Computed values

Neutral V$_{Pd}$ (site 2 of 4) in Ag$_{2}$MoPd$_{9}$ in P4/mmm, no. 123 (vs. pure elements, 24 atoms/cell) was studied in optB88-vdW (remark: doubtful: it includes the strain energy of another functional's geometry), where its formation energy equals 1.0 eV.

a (010)-oriented CLaSc surface in Pmmn, no. 59 (slab thickness = 13.7 Å) was studied in r²SCAN+SOC (remark: doubtful: it includes the strain energy of another functional's geometry), where its surface energy equals 0.9 J/m².

a (110)-oriented Ag$_{4}$Ba$_{3}$Sn$_{2}$ surface in C2/m, no. 12 (slab thickness = 8.9 Å) was studied in LDA, where its density of states within about 0.2 eV of the Fermi level equals 0.818 states/eV per atom.

AuCNb$_{2}$ in R3m, no. 160 was studied in PBEsol, where its density of states within about 0.2 eV of the Fermi level equals 0.667 states/eV per atom, its mean Fermi velocity equals 3.911 10⁵ m/s, its shear modulus (Hill average) equals 72.31 GPa, its Young's modulus (Hill average) equals 194.6 GPa, its elastic constant C11 equals 308.0 GPa and its elastic constant C12 equals 139.4 GPa.

Within HISS, Mn substituting for Cu in Ti4CuGaN2 in P-6m2 (1 in 4) is found to have a density of states within about 0.4 eV of the Fermi level of 0.316 states/eV per atom, a spin polarisation near the Fermi level of 0.51 %, a net spin moment of the cell of 4.023 μB and a largest spin moment on one atom of 4.481 μB.

Si$_{Al}$ (5-fold site) in Ag$_{3}$Al$_{8}$Y$_{3}$ in C2/m, no. 12 (on 1 of 16 sublattice sites) was studied in optB88-vdW, where its density of states within about 0.4 eV of the Fermi level equals 0.381 states/eV per atom.

Within TM, PW$_{3}$ in I$\bar{4}$2m, no. 121 is found to have a density of states within about 0.4 eV of the Fermi level of 0.599 states/eV per atom.

Ge$_{2}$Sc$_{2}$Te$_{5}$ in R3m, no. 160 was studied in LDA, where its density of states within about 0.4 eV of the Fermi level equals 0.206 states/eV per atom.

In$_{Ta}$ in TaS$_{2}$ (tantalum disulfide) in R$\bar{3}$m, no. 166 (dopant: In, 8.33%) was studied in optB88-vdW (remark: doubtful: the cells may differ in a second way, such as a distortion that only some of them made, so their differences needn't come from the stated change), where its density of states within about 0.4 eV of the Fermi level equals 0.318 states/eV per atom.

Within r²SCAN+rVV10, FH$_{7}$Lu$_{8}$O$_{8}$ in R3m, no. 160 is found to have an electron effective mass of 0.85 electron masses.

LaLiSn$_{2}$ in Cmcm, no. 63 was studied in HSE03, where its density of states within about 0.2 eV of the Fermi level equals 0.254 states/eV per atom.

Within PBEsol, BiCu$_{4}$Sn$_{3}$ in Pmm2, no. 25 is found to have a density of states within about 0.4 eV of the Fermi level of 0.356 states/eV per atom.

Within r2SCAN, Ga$_{6}$Tb in P4/nbm, no. 125 is found to have a density of states within about 0.4 eV of the Fermi level of 0.680 states/eV per atom, a spin polarisation near the Fermi level of -75.17 % and a largest spin moment on one atom of 5.974 μB.

Experimentally, bulk GeHfIr (Pnma) has a band gap of 0 eV (a metal, no gap). a (100)-oriented GeHfIr surface in Pnma, no. 62 (slab thickness = 9.7 Å) was studied in HSE06, where its computed band gap equals 0.0 eV.

The (11-20) surface of Na2Li2SrP2 in R-3m (11.1 Å film) was studied in HSE06, where its computed band gap equals 1.5 eV.

When bulk LiI (rock salt, Fm-3m) is measured, the band gap is 6.1 eV (mostly low-temperature values). Within LDA, the (110) surface of LiI in Fm-3m (8.4 Å film) is found to have a computed smallest direct gap of 3.649 eV.